At the r2SCAN level, Al4GeAs4O18 [Cmm2] shows a density ρ of 5.26 g/cc, an energy above the convex hull of competing phases of 20 meV/atom and a cohesive energy (E_coh) of 5.11 eV per atom.
According to r2SCAN, Pr2FeAl4Si2 [I4/mmm] has a density ρ of 4.74 g/cc, an energy above the convex hull of competing phases of 79 meV/atom and a density of states at the Fermi level of 0.42 per eV per atom.
At the Quantum ESPRESSO (PBE) level, 5-µm-thick wurtzite GaN doped at 1 × 10¹⁷ cm⁻³ shows a VBR of 152 V, a peak field Epk at the breakdown voltage of 2.44 MV/cm, a log₁₀ of the tunnelling current density Jt at the breakdown voltage of 0.522 A/cm² and a hole impact ionization threshold energy of 2.93 eV.
According to r2SCAN, PrCoGe(001) [P4/nmm] has an E_surf of 0.5 J m-2.
According to r2SCAN, ScOs2SiC [Cmcm] has a cell volume per atom of 14 Å³/atom.
At the r2SCAN level, Ti3Ru4PtGe2 [R-3m] shows a cell volume per atom of 14 Å³/atom.
According to r2SCAN, GaAsO4 [P21/c] has a calculated band-gap energy of 1.9 eV.
At the DFT code (PBE) level, the Y3Si5/Si interface with 1/3 ML B in plane 1 and a doping concentration of 3 × 10²⁰ cm⁻³ shows an energy barrier for electrons of 0.154 eV, a work of separation of 2.17 J m-2, a Fermi level depth in the slab's bands of 0.00 eV and a log₁₀ of the contact resistivity for p-type doping of -8.66 Ω cm².
In experiments on PbAl(OH)2F3 (P-1), the density is 5.47 g/cm³ (artroeite, single crystal, X-ray cell). At the r2SCAN+rVV10 level, artroeite (PbAl(OH)2F3) shows a density ρ of 5.58 g/cc, an energy above the convex hull of competing phases of -14 meV/atom and a cohesive energy (E_coh) of 4.67 eV per atom.
According to our DFT code (r2SCAN, Freysoldt), threefold-coordinated oxygen vacancy adjacent to La and Mg in polar HfO2 at Δμ(O) = −2 eV has a trap depth of the first electron of 1.06 eV, a U value of the defect of 0.891 eV and a BE of 3.10 eV.
At the learned potential, on a structure that it relaxed and DFT didn't level, the (10-12) surface of LaPdAs [P63/mmc] shows an E_ads(C) (MLIP relaxation and energy) of 3.31 eV, a CH3 adsorption energy from relaxation with a machine-learned potential of 0.21 eV and a ΔE_C* − ΔE_CH3* (ML potential, structure optimized with the same potential) of 3.11 eV.
At the PBEsol level, zircon-type neodymium vanadate shows an area-averaged γ of the equilibrium crystal shape (ECS) of 0.66 J m-2, a dominant facet family's share of the equilibrium crystal shape (ECS) area of 71 %, a Wulff shape flatness of 1, an elongation of the equilibrium crystal habit of 1.97, a sphericity of the Wulff shape of 0.82 and a nanoparticle formation energy (size 5 nm) of -2.953 eV per atom.
At the r2SCAN+rVV10 level, ThRh3B [Pm-3m] shows a ΔEf of -0.9 eV per atom.
At the PBE level, Cu3Sb4S8(100) [Pm] shows an E_surf of 0.1 J m-2.
At the r2SCAN+rVV10 level, Pd6AuBi [Fm-3m] shows a net magnetic moment μ of 0.0 Bohr magnetons per atom.
According to a Pourbaix diagram (r2SCAN, with tabulated energies of ions and oxides), Nd3Lu4Mg13 [P4mm] (pH: 7) has an aqueous decomposition free energy ΔG_pbx at 0 V and pH 7 of 4.79 eV per atom, a dissolved plus gaseous atom fraction on an O- and H-free basis (pH = 7, E = 0 V) of 100 % and a volume of oxygen-bearing solid decomposition products relative to the original volume at 0 V and pH 7 of 0.0.
According to r2SCAN+rVV10, ThNH(0001) [R-3m] has an E_surf of 0.7 J m-2.
According to HSE06, Mg3Zn4Ge4TeO18 [P3] has a calculated band-gap energy of 4.5 eV.
According to our DFT code (r2SCAN), Ga-doped Ge (10^20.15 cm⁻³) grown at 700 °C (remark: an upper limit) has a compensating charge density (log10 of the value in cm⁻³) of 12.
According to r2SCAN, RaSrNi2Si2 [C2221] has a ΔEf of -0.5 eV per atom.
According to HSE06, NdPO4 [P21/c] (remark: 4f levels left out) has a calculated band-gap energy of 7.5 eV.
In experiments on Ag (Fm-3m), the mean surface energy is 1.14 J/m². According to r2SCAN, 4H-silver(20-21) [P63/mmc] has an E_surf of 1.0 J m-2.
According to DD-r2SCANH with spin-orbit coupling, CsLi2F3 [P4/mmm] has a calculated band-gap energy of 10.2 eV.
At the r2SCAN level, lithium magnesium germanate (Li2MgGeO4) [Pnma] shows a ΔEf of -2.4 eV per atom.